hybrid DFT (HSE06) run on PbO [Cmcm, #63] finished: calculated least direct gap = 2.72 eV, calculated band gap with spin-orbit coupling = 2.59 eV; vs experiment: PbO (P4/nmm): smallest direct gap = 2.84 eV (300 K, optical absorption); PbO (phase not stated): band gap = 2.76 eV
hybrid DFT (HSE06) run on Sn2NaK3O6 [C2/m, #12] finished: calculated least direct gap = 4.51 eV, calculated band gap with spin-orbit coupling = 4.34 eV
hybrid DFT (HSE06) run on Ca2LaZn2Si2O12As [I41/acd, #142] finished: calculated least direct gap = 4.68 eV
hybrid DFT (HSE06) run on AlAc3O6 [Cmc21, #36] finished: calculated least direct gap = 5.18 eV, calculated band gap with spin-orbit coupling = 5.07 eV, density = 7.85 g/cm³, energy above competing phases = 16 meV/atom
hybrid DFT (HSE06) run on SnTiF8 [Cmmm, #65] finished: calculated least direct gap = 5.97 eV, calculated band gap with spin-orbit coupling = 5.95 eV
hybrid DFT (HSE06) run on Ba2(O2)2·H2O [Fmm2, #42] finished: calculated least direct gap = 4.34 eV, calculated band gap with spin-orbit coupling = 4.29 eV
hybrid DFT (HSE06) run on CdGaAlSnAs4 [I-4] finished: calculated least direct gap = 0.76 eV, calculated band gap with spin-orbit coupling = 0.65 eV, density = 5.12 g/cm³, energy above competing phases = 19 meV/atom
hybrid DFT (HSE06) run on BeCu2SiTe4 [Pc, #7] finished: calculated least direct gap = 1.75 eV, calculated band gap with spin-orbit coupling = 1.22 eV, density = 5.56 g/cm³, energy above competing phases = -8 meV/atom
hybrid DFT (HSE06) run on SnSbTe2I [P321, #150] finished: calculated least direct gap = 1.06 eV
hybrid DFT (HSE06) run on CsCl-type CsI [Pm-3m] finished: calculated least direct gap = 5.05 eV, calculated band gap with spin-orbit coupling = 4.69 eV; vs experiment: band gap = 6.3 eV (B2 (CsCl-type)), band gap = 6.37 eV
hybrid DFT (HSE06) run on rutile SnO2 [P42/mnm, #136] finished: calculated least direct gap = 2.93 eV, calculated band gap with spin-orbit coupling = 2.93 eV, density = 6.94 g/cm³, energy above competing phases = -458 meV/atom; vs experiment: band gap = 3.6 eV (300 K, optical), band gap = 3.6 eV (rutile, direct, low temperature), density = 6.95 g/cm³ (cassiterite, single crystal)
r2SCAN+rVV10 run on As2Te3 [Pnn2] finished: calculated least direct gap = 0.85 eV; vs experiment: As2Te3 (monoclinic, C2/m): band gap = 1.0 eV (0 K)